First-principles data

According to HSE06, Na$_{12}$Nb$_4$O$_{15}$(O$_2$) (#1) has a theoretical min. direct gap of 4.94 eV and a density of 3.80 g/cc.
At the rev-vdW-DF2 level, Cs$_2$Rb$_2$PdTe$_2$Cl$_2$ (#55) shows a theoretical min. direct gap of 1.21 eV.
At the HSE06 level, Ag$_2$ZnO$_2$ (#92) shows a theoretical min. direct gap of 1.29 eV, a theoretical band-gap energy (incl. SOC) of 1.27 eV, a density of 7.22 g/cc and a formation energy with respect to competing phases of 50 meV per atom.
According to HSE06, calcium pyrovanadate (#92) has a theoretical min. direct gap of 4.83 eV. Measurements on Ca2V2O7 (P-1) find a band gap of 2.67 eV (powder, UV-visible absorption edge).
At the r2SCAN+rVV10 level, MgCdS$_2$ (#33) shows a theoretical min. direct gap of 2.79 eV.
At the HSE06 level, IrSbTe (#198) shows a theoretical min. direct gap of 1.60 eV and a theoretical band-gap energy (incl. SOC) of 1.19 eV.
According to HSE06, diyttrium tritelluride (#12) has a theoretical min. direct gap of 1.82 eV and a theoretical band-gap energy (incl. SOC) of 1.02 eV.
At the r2SCAN+U level, CsRb3V4F12 (P63/mmc) shows a theoretical min. direct gap of 2.94 eV.
According to HSE06, Ag$_2$HgSiS$_4$ (#82) has a theoretical min. direct gap of 2.18 eV and a theoretical band-gap energy (incl. SOC) of 1.92 eV.
At the HSE06 level, LaInTe$_2$ (#166) shows a theoretical min. direct gap of 1.56 eV and a theoretical band-gap energy (incl. SOC) of 0.52 eV.
According to r2SCAN+rVV10, Mg$_2$CdTe$_3$ (#9) has a theoretical min. direct gap of 2.40 eV.
According to HSE06, trirutile-type magnesium ditantalate has a theoretical min. direct gap of 4.48 eV. Measurements on MgTa2O6 (P42/mnm) find an optical gap of 4.28 eV (at an unstated temperature, from the absorption edge in transmission, on a single crystal).